Simulation summary

scandium indium gallium nitride ScInGaN3 (Imm2), -2.4% biaxial strain in the (001) plane / B3LYP / calculated energy band gap 2.6 eV
As3N5 (Imm2) / PBEsol+D3(BJ) / calculated energy band gap 1.0 eV
wurtzite cadmium selenide / DFT-HSE06 / calculated energy band gap 1.2 eV; vs observed: band gap = 1.8 eV (0 K)
SnSi11 (Pmm2), on the lattice of GeSi11 / rev-vdW-DF2 (remark: doubtful: the gap is so narrow that the bands may be crossed or inverted) / calculated energy band gap 0.1 eV
Sn3C2Ge (P3m1), -3.6% biaxial strain in the (0001) plane, other dimensions held / DFT-PBE / calculated energy band gap 0.0 eV
MgCdF4 (Cmmm), -0.5% biaxial strain in the (001) plane / HSE06@PBE / calculated energy band gap 6.3 eV
HgZnCl4, sheet, +0.75% uniaxial strain in its plane, at right angles to a shortest lattice vector / revPBE / calculated energy band gap 2.6 eV
TlInPAs (Pmm2) / DFT-PBE / calculated energy band gap 0.0 eV
scandium aluminum nitride ScAl3N4 (P3m1), at 16 GPa / GW (G0W0 from PBE) / calculated energy band gap 4.4 eV
NaFeO2 (R-3m), no spin / rSCAN / calculated energy band gap 0.0 eV
PbZrN2 (P3m1) / GW (G0W0 from PBE) / calculated energy band gap 1.6 eV
TaMoSeSTe2 (P3m1) / LDA (VWN) / calculated energy band gap 0.0 eV
CdZnCl2Br2 (Cm), +3% biaxial strain in the (100) plane / r²SCAN+D3(BJ) / calculated energy band gap 3.5 eV
zirconium titanate (P2/c), -1% biaxial strain in the (010) plane / DFT-PBEsol / calculated energy band gap 2.7 eV; vs observed: unstrained ZrTiO4 (alloy, Pbcn): band gap = 3.65 eV (diffuse reflectance at room temperature)
V-Al compound V2Al5 (P4/mbm), +1% uniaxial strain along [100], other dimensions held / DFT-PBEsol / calculated energy band gap 0.0 eV
YGe2GaSe5 (P3m1), on the lattice of ScGe2GaSe5 / DFT-PBEsol / calculated energy band gap 0.0 eV
CdZn5S4Se2 (P3m1), -0.8% uniaxial strain along [1-100] / PBEsol+D3(BJ) / calculated energy band gap 1.1 eV
Sn3SO6 (Cmcm), at 2 GPa / DFT (LDA) / calculated energy band gap 2.1 eV
dicalcium nitride (R-3m), at 4.5 GPa / DFT (LDA) / calculated energy band gap 0.0 eV
TaMo3S6Se2 (Pm), +2% biaxial strain in the (001) plane, other dimensions held / GFN1-xTB (tight binding) / calculated energy band gap 0.0 eV
layered alpha-lithium aluminum oxide, +1% biaxial strain in the (11-20) plane / GW (G0W0 from PBE) / calculated energy band gap 9.5 eV
Si3C2Ge (I-4m2), -1.5% biaxial strain in the (001) plane / vdW-DF-cx / calculated energy band gap 0.0 eV
Ti-V compound TiV2 (Fd-3m), +1.5% uniaxial strain along [111] / DFT-r2SCAN / calculated energy band gap 0.0 eV
gamma-CuI (F-43m), -2.25% biaxial strain in the (111) plane / PBE0 / calculated energy band gap 2.9 eV; vs observed: unstrained CuI (γ, zincblende, F-43m): band gap = 3.12 eV (0 K, direct)
La-Pb compound La2Pb (P63/mmc) / DFT-r2SCAN / calculated energy band gap 0.0 eV
tin rhenium selenide SnReSe4 (P-6m2), +1.2% shear strain between [11-20] and [1-100] / r²SCAN+rVV10 / calculated energy band gap 0.0 eV
molybdenum ditelluride, ultrathin sheet / HSE06@PBE / calculated energy band gap 1.7 eV
indium monosulfide, ultrathin sheet, +1.5% biaxial strain in its plane / HSE06@PBE / calculated energy band gap 2.5 eV
B2Al2P3As (Amm2) / HSE06@PBE / calculated energy band gap 1.2 eV
Mn2PCl (Cm) / DFT-HSE06 / calculated energy band gap 0.0 eV
GeSi7C7Sn (P3m1) / DFT (LDA) / calculated energy band gap 0.0 eV
fcc silver, +2.4% uniaxial strain along [110] / SCC-DFTB (tight binding) / calculated energy band gap 0.0 eV; vs observed: unstrained Ag (Fm-3m): band gap = 0 eV (a metal, no gap)